{"formula": "wurtzite boron phosphide", "xc": "PBEsol", "atomic volume [Å^3/atom]": 11.6, "measured": "BP (F-43m): volume 11.77 Å³/atom (diffraction)"}
{"formula": "ordered Sn0.125Ge0.125Si0.75", "sg": "Amm2", "case": "-1.6% uniaxial strain along [010]", "xc": "GFN1-xTB (tight binding)", "atomic volume [Å^3/atom]": 23.2}
{"formula": "Ga3AlPSb3", "sg": "P3m1", "xc": "r2SCAN", "near-Fermi-level density of states (DOS, window half-width ≈ 0.2 eV) [states/eV per atom]": 0.041}
{"formula": "Pd6Ge2Si", "sg": "P-6", "case": "+0.75% shear strain between [0001] and [11-20]", "xc": "PBE", "near-Fermi-level density of states (DOS, window half-width ≈ 0.2 eV) [states/eV per atom]": 0.225, "energy relative to the unstrained structure [meV atom⁻¹]": 0.173, "shear stress σs [GPa]": 0.575}
{"formula": "Al5P3As2", "sg": "R3m", "xc": "PBE", "ΔHf [eV per atom]": -0.57}
{"formula": "HfSi2O6", "sg": "C222", "case": "-1.6% biaxial strain in the (100) plane", "xc": "PBEsol", "energy relative to the unstrained structure [meV atom⁻¹]": 4.397, "direction-averaged in-plane stress σip (positive for tension) [GPa]": -2.327}
{"formula": "ZnReS4", "sg": "P2/m", "xc": "PBEsol", "mean Zn-site bond distance (CN = 6) [Å]": 2.491}
{"formula": "Ga2AlAs3", "sg": "Imm2", "case": "+2% biaxial strain in the (001) plane, other dimensions held", "xc": "GLLB-SC", "theoretical Eg (direct) [eV]": 1.274}